Calculated properties

crystal; space group; case; functional; average volume per atom [Å³/atom]; observed
CaLaRu4Ge4; P4/mmm; -; HSE03; 18.4; -
VNO2F6; Cmmm; at 1 GPa; rev-vdW-DF2; 11.9; -
CuMo7; P4/mmm; -; GGA-PBEsol; 15.0; -
Ba2ZnO3; Immm; ε_[100] = +2%, uniaxial; PET-OMat-S (machine-learned potential); 18.5; unstrained Ba2ZnO3 (C2/c): volume = 17.36 Å³/atom (diffraction)
Ru6Ga5Sn; Cmmm; -; PET-OMat-S (machine-learned potential); 14.4; -
C3H6O; P21/c; at 1.5 GPa; r²SCAN+D3(BJ); 7.4; C3H6O (P21/c) at ambient pressure: volume = 8.91 Å³/atom (100 K, diffraction)
Hg2C; Fm-3m; -; LAK; 20.0; -
Zn2AlO4; I4/mmm; -; GGA-PBEsol; 10.0; -